Ge7Si [P3m1], uniaxial strain ∥ [11-20]: -0.75% by GGA-PBEsol → a-axis lattice constant 3.988 Å, lattice parameter c 13.10 Å, mass per unit volume 4.964 g/cm³, avg. NN distance r_NN 2.435 Å, minimum first-shell coordination distance d_min of Ge 2.423 Å, d_max from Ge to its first coordination shell 2.473 Å
antifluorite Li2Te [Fm-3m] by GGA-PBE (remark: without LO-TO splitting) → highest phonon wavenumber at q = 0 (without LO–TO splitting) 293 cm^-1
AlAs2Ga3N2 [Cmm2], -1% (001) biaxial strain by PBE+D3 → density of states N(E) averaged over approximately E_F ± 0.2 eV 0.145 states/eV per atom, ΔE vs. the undeformed cell 1.857 meV per atom, mean in-plane normal stress in the tension-positive convention -1.517 GPa
CCd2Fe6N [P4/mmm] by SevenNet-0 (machine-learned potential) → formation enthalpy -0.01 eV atom⁻¹
HfSnS2Se2 [P3m1], -2.25% uniaxial strain along [11-20] by SevenNet-l3i5+D3(BJ) (machine-learned potential) → ΔE vs. the undeformed cell 3.589 meV per atom, uniaxial normal stress (compression negative) -2.166 GPa
CNbV [P4/nmm] by MACE-MPA-0 (machine-learned potential) → B_0 276 GPa
CoZnO2 [P3m1], P3m1 order with 50% unlike pairs by SCAN → magnetization M 0.75 μB/atom
B2NSb [Imm2] by rev-vdW-DF2 → mass per unit volume 4.405 g/cm³, avg. NN distance r_NN 1.637 Å, a-axis lattice constant 2.923 Å, unit-cell edge length b 7.094 Å, lattice parameter c 5.723 Å, ⟨d_NN⟩ (Sb site, 3-fold coordination) 2.129 Å
GeSc2Se2Te2 [Imm2] by optB88-vdW → volume per atom 27.1 Å3/atom
Hf2N4NbTa [P3m1], P3m1 ordered phase, 20% dissimilar pairs by PET-MAD-S 1.6 (machine-learned potential) → volume per atom 11.0 Å3/atom
HfTiPtSe6 [P3m1], +3% biaxial strain in the (0001) plane by vdW-DF → calculated energy band gap 0.00 eV
Cd2SSe [R-3m] by LAK → calculated smallest direct gap 0.706 eV
KLa2TaO6 [P21/c] by HSE06@PBE → calculated smallest direct gap 5.953 eV
bunsenite (NiO), at p = 5 GPa by GGA-PBE (remark: doubtful) → volume per atom 8.8 Å3/atom [measured: NiO (Fm-3m) at ambient pressure: volume 9.08 Å³/atom (diffraction)]
Ag2MnSn [Fm-3m] by TPSS → density of states N(E) averaged over approximately E_F ± 0.2 eV 0.316 states/eV per atom, ⟨v_F⟩ 7.352 10⁵ m/s, electron spin polarization in an energy window around E_F -34.14 %, highest spin moment of any atom 3.975 Bohr magnetons
Li2TaNbO6 [P4/m], at 3 GPa by GGA-PBE → volume per atom 11.3 Å3/atom
Ga2SeTe2, nanosheet, lattice fixed to that of Sb2SeTe2 by GGA-PBE → work function Φ 5.39 eV
Ni2Pd3PtSi3 [Amm2], uniaxial strain ∥ [100]: +1% by MS2 → density of states N(E) averaged over approximately E_F ± 0.2 eV 0.211 states/eV per atom
CsLiSO [P3m1] by r2SCAN0 → calculated energy band gap 2.83 eV
Ge2Sc2SeTe4 [Cm] by r2SCAN+rVV10 → volume per atom 27.8 Å3/atom
Li4FeF7 [F-43m] by GGA-PBE → Hill-averaged shear modulus G_H 16.87 GPa, E_VRH 45.91 GPa, c11 66.92 GPa, c12 49.06 GPa, c44 25.78 GPa, highest spin moment of any atom 4.188 Bohr magnetons
F2HIn [P4/mmm] by GGA-PBE → formation enthalpy -1.57 eV atom⁻¹
Ag2AlGaO4 [C2/m], at p = 15 GPa by mBJ → calculated energy band gap 2.05 eV
Al2As5B2In4Sb3 [Pm] by HSE (remark: doubtful: it includes the strain energy of another functional's geometry) → energy relative to the ordered Amm2 structure 11.31 meV per atom
NiCu3Al4 [Pmmm], +3.6% uniaxial strain along [100], other dimensions held by GGA-PBEsol (remark: doubtful: the k-mesh, or the interpolation on it, may be too coarse) → density of states N(E) averaged over approximately E_F ± 0.2 eV 0.231 states/eV per atom
N2TaW [Cm], lattice fixed to that of TaNbN2 by r²SCAN → density of states N(E) averaged over approximately E_F ± 0.2 eV 0.467 states/eV per atom
In2AlAs3 [P3m1], -3.6% uniaxial strain along [11-20], other dimensions held by B3LYP → calculated energy band gap 1.30 eV
AlAsBiIn [Pmm2], lattice fixed to that of InAlAsSb by PBE+D3(BJ) (remark: doubtful) → Hill-averaged shear modulus G_H 23.69 GPa, E_VRH 62.74 GPa, ν (Hill average) 0.324, longitudinal wave velocity of the polycrystalline aggregate 3.851 km s⁻¹, transverse acoustic velocity v_T in polycrystalline form 1.964 km s⁻¹, Θ_D (elastic) 213.8 K
Ga2N3Y [Immm] by GGA-PBE → volume per atom 11.6 Å3/atom
GeSe8SiSn2, nanosheet, in-plane ε_xx = ε_yy = +4.8% by LDA → ΔE vs. the undeformed cell 49.47 meV per atom, mean normal membrane stress (tension positive) 3.836 N/m
NTe3Y3 [P-62m] by PET-OMat-S (machine-learned potential) → volume per atom 28.4 Å3/atom
AgAlSnZn5 [R3m] by PBE+D3(BJ) → density of states N(E) averaged over approximately E_F ± 0.2 eV 0.325 states/eV per atom